First-principles data

We ran r2SCAN on LaNiPdAs2 (No. 119) (+1.5% biaxial strain parallel to (110), zero out-of-plane strain) (remark: without LO-TO splitting) and found that its highest zone-center phonon frequency is 213 cm⁻¹.
We ran HSE12 on Ca2HgNSb (No. 123) (remark: without LO-TO splitting) and found that its highest zone-center phonon frequency is 459 cm⁻¹.
We ran PET-OMAD-S (machine-learned potential) on LaCu2Al3 (No. 191) (remark: without LO-TO splitting) and found that its highest zone-center phonon frequency is 395 cm⁻¹.
When SrCu2SiS4 (No. 121) (+3.6% equibiaxial strain in (001)) is calculated with HISS (remark: without LO-TO splitting), the highest zone-center phonon frequency is 535 cm⁻¹.
We ran r2SCAN on Sr3Sc2O5S (No. 123) (+0.75% equibiaxial strain in (001)) (remark: without LO-TO splitting) and found that its highest zone-center phonon frequency is 744 cm⁻¹.
When Ba3Hf2O7 (No. 139) is calculated with revPBE0 (remark: without LO-TO splitting), the highest zone-center phonon frequency is 668 cm⁻¹.
We ran r2SCAN on Cs4AuAgAs2 (No. 12) (remark: without LO-TO splitting) and found that its highest zone-center phonon frequency is 210 cm⁻¹.
When C4N6 (Cmce) (at 4 GPa) is calculated with rVV10 (remark: without LO-TO splitting), the highest zone-center phonon frequency is 2283 cm⁻¹.
We ran HSE06 on CuSc3As2Te2 (P-4m2) (remark: without LO-TO splitting) and found that its highest zone-center phonon frequency is 279 cm⁻¹.
When AuSn2 (No. 58) (+1.5% equibiaxial strain in (010)) is calculated with PBEsol (remark: without LO-TO splitting), the highest zone-center phonon frequency is 168 cm⁻¹.
We ran PET-OMat-S (machine-learned potential) on ordered Sr0.5Ca0.5Br (No. 166) (remark: without LO-TO splitting) and found that its highest zone-center phonon frequency is 154 cm⁻¹.
We ran HSE06+D3(BJ) on ZrS2 (R-3m) (-1% biaxial strain in the (0001) plane) (remark: without LO-TO splitting) and found that its highest zone-center phonon frequency is 380 cm⁻¹. Experiment gives unstrained ZrS2 (1T trigonal, P-3m1) a highest zone-centre phonon of 334 cm⁻¹ (300 K, micro-Raman spectroscopy).